DFT results

[TPSS] Mg-Hf-Pd compound Mg₃HfPd₄ in P4/mmm: theoretical band-gap energy = 0.00 eV
[DFT (LDA)] Mg2BeCd3Te6 in P3m1: theoretical band-gap energy = 0.92 eV
[hybrid DFT (HSE06)] ordered Sn₀.₂Si₀.₈ in C2/m: theoretical band-gap energy = 0.75 eV
[HSEsol] yttrium nickel boride (YNiB₂) in Amm2, +2.25% uniaxial strain along [100], other dimensions held: theoretical band-gap energy = 0.00 eV
[DFT (r2SCAN)] Pd-Ag-Sn compound Pd₂AgSn in P4/mmm: theoretical band-gap energy = 0.00 eV
[DFT (r2SCAN)] ordered Zn₀.₅Cd₀.₅Te in P-4m2: theoretical band-gap energy = 1.34 eV
[HSE06+D3(BJ)] InAlSSe in Pm: theoretical band-gap energy = 1.81 eV
[DD-r²SCANH] silver tungsten telluride (Ag₂WTe₄) in I-42m: theoretical band-gap energy = 1.06 eV
[hybrid DFT (HSE06)] Pd4InGa3Sn4 in P-43m: theoretical band-gap energy = 0.00 eV
[hybrid DFT (HSE06)] magnesium zirconium trioxide in R-3c (remark: doubtful: two programs disagree under PBEsol): theoretical band-gap energy = 5.79 eV
[hybrid DFT (HSE06)] zinc-blende cadmium(II) telluride, -0.5% uniaxial strain along [111]: theoretical band-gap energy = 1.51 eV [expt.: unstrained CdTe (sphalerite, F-43m): band gap = 1.5 eV (at Γ)]
[hybrid DFT (HSE06)] Ti5AgAl4 in P4/mmm: theoretical band-gap energy = 0.00 eV
[hybrid DFT (HSE06)] V-Mo compound V₅Mo₂ in I4/mmm, on the lattice of Ta5Mo2: theoretical band-gap energy = 0.00 eV
[HISS+SOC] Rh3AuAl4 in P4/mmm: theoretical band-gap energy = 0.00 eV
[DFT (PBEsol)] dilithium peroxide in P4₂/mnm, at 3 GPa: theoretical band-gap energy = 3.22 eV [expt.: LiO (P63/mmc) at ambient pressure: optical gap = 3.0 eV (powder, 295 K, UV/Vis diffuse reflectance)]
[hybrid DFT (HSE06)] Cu-Li compound CuLi in Pm-3m: theoretical band-gap energy = 0.00 eV
[DFT (PBEsol)] Zr-Ru-Zn compound Zr₃RuZn₂ in P4/mmm: theoretical band-gap energy = 0.00 eV
[hybrid DFT (HSE06)] H1 Rb3 Te1 in Pm-3m, on the lattice of K3TeH: theoretical band-gap energy = 3.70 eV
[HSE12] Ga4 N3 P1 in I-42m: theoretical band-gap energy = 2.07 eV
[hybrid DFT (HSE06)] ordered CdS₀.₄Se₀.₆ in R3m: theoretical band-gap energy = 1.54 eV
[GLLB-SC] magnesium carbodiimide in R-3m, +1% biaxial strain in the (0001) plane: theoretical band-gap energy = 6.40 eV
[optB86b-vdW] K2CaI3Br in Cm: theoretical band-gap energy = 3.56 eV
[r²SCAN+D3(BJ)] CSe in Pnma: theoretical band-gap energy = 2.70 eV
[optB88-vdW] LaYMo2N6 in Amm2: theoretical band-gap energy = 0.81 eV